DFT results

CaAlPaO5 [C2/c]
functional: r2SCAN meta-GGA
volume: 14.4 Å³/atom

Mn2Pt5Sn [Pbam]
functional: r2SCAN meta-GGA
volume: 15.7 Å³/atom

Ca5Ge3 [I4/mcm]
functional: r2SCAN meta-GGA
volume: 27.4 Å³/atom
measured: volume 27.69 Å³/atom (diffraction)

Li3AlGeO5 [Pna2_1]
functional: r2SCAN meta-GGA
volume: 10.3 Å³/atom

SbOCl [P2_1/c]
functional: r2SCAN meta-GGA
volume: 23.0 Å³/atom
measured: volume 22.66 Å³/atom (diffraction)

Sr3(BO3)2 [C2/m]
functional: r2SCAN meta-GGA
volume: 13.3 Å³/atom
measured: Sr3(BO3)2 (R-3c): volume 13.48 Å³/atom (diffraction)

Mn2Cu3Au4 [C2/m]
functional: r2SCAN meta-GGA
volume: 15.0 Å³/atom

K2LiCuH4 [Fddd]
functional: r2SCAN meta-GGA
volume: 15.9 Å³/atom

Na5FeO4 [Pbca]
functional: r²SCAN+U
volume: 13.7 Å³/atom
measured: volume 13.95 Å³/atom (diffraction)

Sc2ZrS [R3m]
functional: r2SCAN meta-GGA
volume: 21.3 Å³/atom

Pd12InBi3 [P4/mmm]
functional: r2SCAN meta-GGA
volume: 16.9 Å³/atom

Sn3BrCl5 [C2/m]
functional: r²SCAN+rVV10
volume: 31.6 Å³/atom

CrReAl [I4mm]
functional: r2SCAN meta-GGA
volume: 13.3 Å³/atom

Zr3Pt4 [R-3]
functional: r2SCAN meta-GGA
volume: 18.2 Å³/atom

HfZr2Ni2Pd2As4 [Pm]
functional: r2SCAN meta-GGA
volume: 17.1 Å³/atom

Y2Zn2GeSi [Pmmn]
functional: r2SCAN meta-GGA
volume: 19.9 Å³/atom

Y6C2PS3 [C2/m]
functional: r2SCAN meta-GGA
volume: 20.1 Å³/atom

Y2Ni4InSn3 [P-4m2]
functional: r2SCAN meta-GGA
volume: 19.1 Å³/atom

TiPt5Sb [P4/mmm]
functional: r2SCAN meta-GGA
volume: 17.0 Å³/atom

NaCdP [Pnma]
functional: r2SCAN meta-GGA
volume: 20.9 Å³/atom

SrCo2GeN [Cmcm]
functional: r2SCAN meta-GGA
volume: 14.7 Å³/atom

SmP5O14 [P2_1/c]
functional: r2SCAN meta-GGA
volume: 12.8 Å³/atom
measured: volume 12.71 Å³/atom (diffraction)

Sc3MgS [Pm-3m]
functional: r2SCAN meta-GGA
volume: 23.1 Å³/atom

Fe5Ni2 [I4/mmm]
functional: r2SCAN meta-GGA
volume: 11.5 Å³/atom

Sb4O5F2 [P2_1/c]
functional: r²SCAN+rVV10
volume: 17.6 Å³/atom

Zr6InAl [P4/mmm]
functional: r2SCAN meta-GGA
volume: 21.6 Å³/atom

YV2Ir2 [I4/mmm]
functional: r2SCAN meta-GGA
volume: 18.0 Å³/atom

KBCl4 [P2_1/m]
functional: r²SCAN+rVV10
volume: 26.4 Å³/atom

Y5Pd2Te2 [Cmce]
functional: r²SCAN+rVV10
volume: 26.1 Å³/atom

Li2SiOS2 [Cmc21]
functional: r2SCAN meta-GGA
volume: 17.0 Å³/atom

Ca2Al3O5(OH)3 [Cmce]
functional: r2SCAN meta-GGA
volume: 11.0 Å³/atom

Ni2GeTe [Pmmn]
functional: r2SCAN meta-GGA
volume: 15.9 Å³/atom